Q: What does DFT-r2SCAN give for cubic LuTaOs2 [Pm-3m]?
A: The volume is 17.1 Å³ per atom.

Q: What does DFT-r2SCAN give for trigonal KLuP2S6 [P312]?
A: The electronic permittivity by r2SCAN is 4.06.

Q: What does r2SCAN+rVV10 give for orthorhombic TaMnAs2F [Ima2]?
A: The density is 7.61 g/cm³, the energy above competing phases is 284 meV/atom, the cohesive energy is 4.74 eV/atom and the states at Fermi level is 0.19 per eV per atom.

Q: What does DFT-r2SCAN give for orthorhombic CaYCo2O6 [Amm2] (remark: the magnetic order is undecided)?
A: The net moment is 0.10 μB per atom.

Q: What does a study of an altermagnet's splitting in HSE06 (with r2SCAN+U's k-mesh correction) give for orthorhombic MgNiGeO4 [Imma] (remark: from a coarse k-mesh)?
A: The mean altermagnetic splitting in HSE06 is 0.061 eV.

Task: estimate the DFT-PBE result for orthorhombic NbON [Pmmn].
Answer: volume 14.1 Å³ per atom
In the lab, NbON (P21/c) shows a volume of 10.65 Å³/atom (diffraction).

Q: What does r2SCAN+U give for orthorhombic CoTeO3 [Pnma]?
A: The largest altermagnetic splitting is 0.14 eV, the mean altermagnetic splitting is 0.024 eV and the lead of the best altermagnetic order over the best other is 0.4 meV per magnetic atom.

Task: estimate the r2SCAN+U result for heterosite FePO4.
Answer: mean voltage with Li down to 1.5 V 2.71 V, capacity for Li down to 1.5 V 533 mAh/g, change of volume with Li down to 1.5 V 28 % and share of the capacity that fully reducing Fe could supply 100 %